Hf2ZrPd9 (P4/mmm), neutral Pd vacancy defect (site 2 of 4), 24-atom simulation cell | r2SCAN (remark: doubtful: the average over energy may be far from the value at the Fermi level itself, and can even change the other way) | density of electronic states g(E) within roughly 0.4 eV on either side of the Fermi level: 0.489 states/eV per atom
La2CuZn4Al3 (P-4m2), neutral Zn vacancy defect (site 2 of 3), 30-atom simulation cell | HSE06 | density of electronic states g(E) within roughly 0.4 eV on either side of the Fermi level: 0.433 states/eV per atom
TiMoNi2Al4 (Pmm2), neutral Ni vacancy defect (next to 6 Al, 4 Ni and 2 Ti), 32-atom simulation cell | PBEsol | density of electronic states g(E) within roughly 0.4 eV on either side of the Fermi level: 0.652 states/eV per atom
La2PdAs2 (P63/mmc), neutral As-on-Pd antisite, 30-atom cell | N12 | density of electronic states g(E) within roughly 0.4 eV on either side of the Fermi level: 0.331 states/eV per atom
MgVGe (P4/nmm), neutral native Ge interstitial, 24-atom simulation cell | r2SCAN+D3(BJ) | density of electronic states g(E) within roughly 0.4 eV on either side of the Fermi level: 0.303 states/eV per atom
hexagonal FeGe (P6/mmm) | PBEsol | density of electronic states g(E) within roughly 0.4 eV on either side of the Fermi level: 0.864 states/eV per atom | spin polarization P close to the Fermi level: -55.32 % | largest local magnetic moment (spin contribution): 1.327 Bohr magnetons [experiment: ordered moment 1.7 μB (for Fe, roughly)]
Ge5Si2C (Cmm2), neutral C vacancy, 32-atom cell | LDA (remark: doubtful: a label or description may not fit the structure that was computed) | density of electronic states g(E) within roughly 0.4 eV on either side of the Fermi level: 0.206 states/eV per atom
Sn3Ge2 (Cm), Sb-on-Ge substitution (next to 3 Ge and 1 Sn), substitution level 1/12 | LDA | density of electronic states g(E) within roughly 0.4 eV on either side of the Fermi level: 0.136 states/eV per atom
SrPd3Si (P4/nmm), neutral Sr vacancy defect, 40-atom simulation cell | PBEsol | density of electronic states g(E) within roughly 0.4 eV on either side of the Fermi level: 0.407 states/eV per atom
MnNi5P (P4/mmm), neutral P-on-Mn antisite, 28-atom cell | HSE06 | density of electronic states g(E) within roughly 0.4 eV on either side of the Fermi level: 0.273 states/eV per atom | spin polarization P close to the Fermi level: -3.02 % | total magnetization of the cell: 15.11 Bohr magnetons | largest local magnetic moment (spin contribution): 4.221 Bohr magnetons
HfUN2 (P4/mmm) | MS-B86bl | density of electronic states g(E) within roughly 0.4 eV on either side of the Fermi level: 0.853 states/eV per atom | enthalpy of mixing ΔH_mix from the Fm-3m end members UN and HfN: -12.20 meV/atom
W2IrRh5 (Amm2) | HSE06 | density of electronic states g(E) within roughly 0.4 eV on either side of the Fermi level: 0.521 states/eV per atom
ZrZnInAl (Pmmm), Li substituting for Zn, 1 in 8 | LDA | density of electronic states g(E) within roughly 0.4 eV on either side of the Fermi level: 0.296 states/eV per atom
HfW3N2 (P4mm), F-on-N substitution (next to 4 Hf and 2 W), substitution level 1/8 | r2SCAN | density of electronic states g(E) within roughly 0.4 eV on either side of the Fermi level: 0.371 states/eV per atom
Mg2FeCo3 (R-3m) | TASK | density of electronic states g(E) within roughly 0.4 eV on either side of the Fermi level: 0.665 states/eV per atom | spin polarization P close to the Fermi level: -55.40 % | largest local magnetic moment (spin contribution): 2.878 Bohr magnetons
Ti2TaSb (P4_2/mmc), Nb-on-Ta substitution, substitution level 1/8 | HSE06 | density of electronic states g(E) within roughly 0.4 eV on either side of the Fermi level: 1.025 states/eV per atom
VMnFeAl (F-43m), Ge-on-Al substitution, substitution level 1/8 | optB88-vdW | density of electronic states g(E) within roughly 0.4 eV on either side of the Fermi level: 0.812 states/eV per atom | spin polarization P close to the Fermi level: -49.37 % | total magnetization of the cell: 6.686 Bohr magnetons | largest local magnetic moment (spin contribution): 0.704 Bohr magnetons
Mg2Sc2Ag3Zn (P-4m2), neutral Sc vacancy defect, 32-atom simulation cell | PBEsol | density of electronic states g(E) within roughly 0.4 eV on either side of the Fermi level: 0.607 states/eV per atom
VRuCoSi3 (R3m), neutral native vanadium interstitial, 24-atom simulation cell | r2SCAN+SOC | density of electronic states g(E) within roughly 0.4 eV on either side of the Fermi level: 0.451 states/eV per atom
AuAgIn (P3m1) | HSE06 (remark: doubtful) | density of electronic states g(E) within roughly 0.4 eV on either side of the Fermi level: 0.242 states/eV per atom
Zr2PtGe2 (P4/mbm), neutral Pt vacancy, 30-atom cell | HSE06 (remark: doubtful: the average over energy may be far from the value at the Fermi level itself, and can even change the other way) | density of electronic states g(E) within roughly 0.4 eV on either side of the Fermi level: 0.378 states/eV per atom
YNb2Pd9 (P4/mmm), neutral Nb vacancy defect, 24-atom simulation cell | r2SCAN | density of electronic states g(E) within roughly 0.4 eV on either side of the Fermi level: 0.360 states/eV per atom
TaNb3Co8 (Imm2) | r2SCAN | density of electronic states g(E) within roughly 0.4 eV on either side of the Fermi level: 1.159 states/eV per atom | spin polarization P close to the Fermi level: -18.64 % | largest local magnetic moment (spin contribution): 1.794 Bohr magnetons
RuRh5Ni2 (I4/mmm), Ag-on-Ru substitution, substitution level 1/4 | PBEsol | density of electronic states g(E) within roughly 0.4 eV on either side of the Fermi level: 1.485 states/eV per atom | spin polarization P close to the Fermi level: -0.06 % | total magnetization of the cell: 12.46 Bohr magnetons | largest local magnetic moment (spin contribution): 0.663 Bohr magnetons